Computed values

Within PBEsol, a neutral C vacancy (site 2 of 4) in Zr2Ta5C7 in C2/m (28-atom cell) is found to have a mean density of states in a window of roughly ±0.4 eV centred on EF of 0.304 states/eV per atom.
Neutral Ru_Pt in PtRu2 in #155 (24-site supercell, μ_Pt at the Pt-rich limit) was studied in r²SCAN, where its E_f equals -0.45 eV.
Within PBE+D3, SnAgLiSb2 in #115 is found to have an atomic volume of 27.9 Å3/atom.
Within PBEsol, the (100) facet of Sr2Li2CTe in #31 (8.2 Å thick film) is found to have an EA of 2.24 eV.
The (10-11) facet of hcp yttrium in #194 (5.4 Å thick film) was studied in PBE, where its mean density of states in a window of roughly ±0.2 eV centred on EF equals 2.314 states/eV per atom.
The (100) facet of FeNi3 in #59 (6.0 Å thick film) was studied in PBEsol, where its ⟨dNN⟩ equals 2.426 Å, its distance between the top and bottom atomic planes of the slab equals 3.999 Å and its smallest interatomic separation equals 2.420 Å.
O_N (next to 3 Hf and 3 Zr) in TiZrHfN3 in #156 (on 1 of 12 sublattice sites) was studied in PBE, where its mean density of states in a window of roughly ±0.4 eV centred on EF equals 0.365 states/eV per atom.
Within LDA, GaAl3O6 in #146 is found to have a calculated band gap of 4.72 eV. As measured, GaAl3O6 (alloy, R-3c) has a band gap of 7.88 eV (film, XPS energy-loss onset).
The (100) facet of Ga2NiLa in #65 (4.3 Å thick film) was studied in r²SCAN, where its calculated band gap equals 0.00 eV.
Ga2ZrScGe2 in #38 was studied in PET-OMAD-S (machine-learned potential), where its atomic volume equals 17.4 Å3/atom.
Within HSE06@PBE, the (11-20) surface of InAlN2 in P3m1 (8.3 Å film) is found to have an EA of 4.19 eV.
Within MACE-MPA-0 (machine-learned potential), Mn_Cu in AlCuCo in #216 (on 1 of 8 sublattice sites) is found to have a substitution energy E_sub of -0.40 eV.
Within PBEsol, Br substituting for S (next to 3 Re) in MoRe3S4Te4 in R3m (1 in 8) is found to have a mean density of states in a window of roughly ±0.4 eV centred on EF of 0.219 states/eV per atom.
A neutral Mo vacancy in MoRuN2 in P63/mmc (32-atom cell) was studied in r²SCAN, where its mean outward NN displacement Δr around the defect equals 0.070 Å and its displacement d_max of the most displaced host atom equals 0.498 Å.
Within LDA, FeSc3Y3SbP in #6 is found to have an atomic volume of 21.2 Å3/atom.
Sr3ZrTiRuO9 in P3m1 was studied in PBEsol, where its bulk modulus K equals 180 GPa.
Al substituting for Cd (next to 4 Te) in ZnCd3Se2Te2 in P3m1 (1 in 12) was studied in PW91 (remark: doubtful: it includes the strain energy of another functional's geometry), where its substitution energy E_sub equals 0.11 eV.
Within PBE, Co6TaTi in #123 is found to have a mean density of states in a window of roughly ±0.4 eV centred on EF of 1.092 states/eV per atom.
The (010) surface of GaB2N2As in Cm (6.0 Å film) was studied in PBE+D3(BJ) (remark: doubtful: the cells may differ in a second way, such as a distortion that only some of them made, so their differences needn't come from the stated change), where its VBM depth below vacuum equals 5.23 eV.
Cd2SSe in #156 was studied in PBEsol, where its a-axis lattice constant equals 4.219 Å and its unit-cell parameter c equals 6.887 Å.
Within r2SCAN+SOC, the (001) facet of TiHf2CN2 in #139 (6.9 Å thick film) is found to have a mean density of states in a window of roughly ±0.2 eV centred on EF of 0.291 states/eV per atom.
Within PBEsol, Ni7Si4 in #187 is found to have a mean density of states in a window of roughly ±0.4 eV centred on EF of 0.491 states/eV per atom.
Sn3Si2GeO12 in #3 was studied in r2SCAN+D3(BJ) (remark: doubtful: it includes the strain energy of another functional's geometry), where its alloy formation enthalpy from the P2 parent compounds SnSiO4 and SnGeO4 equals 3.411 meV/atom.
A sheet of CdI2-type platinum dioxide (number of layers: 4) was studied in PBEsol, where its EA equals 5.54 eV.
Within PBEsol, the (010) facet of hafnium silicate in #65 (13.0 Å thick film) is found to have a surface energy γ of 1.32 J/m2.
Within PBE, VTiHfN3 in #156 is found to have a mean density of states in a window of roughly ±0.4 eV centred on EF of 0.526 states/eV per atom.
Ba3Si6N2O12 in #147 was studied in HSE06@PBE, where its calculated band gap equals 6.35 eV. Measurements on it find an optical gap of 5.25 eV (powder, Tauc plot with exponent 1/2, diffuse reflectance).
ScCu3In2O6 in C2/m was studied in PBEsol, where its E_form equals -1.55 eV per atom.
Within PBE, Mn_Zn (site 2 of 3) in ZnCdO2 in #156 (on 1 of 9 sublattice sites) (remark: doubtful: the moment doesn't fit the electron count, so bands are partly filled on this k-mesh) is found to have a net magnetic moment of the simulation cell (spin only) of 4.875 μB and a maximum local spin moment of 3.736 μB.
Within MACE-MPA-0 (machine-learned potential), NiCoWFe in #67 is found to have an E_form of -0.02 eV per atom.
PdRbCsBr3Cl3 in #5 was studied in PBEsol, where its E_form equals -1.22 eV per atom.
Neutral V_Cu (site 1 of 2) in famatinite Cu3SbS4 in #121 (supercell size: 32 atoms, reference: pure elements) was studied in PBE, where its E_f equals 0.74 eV.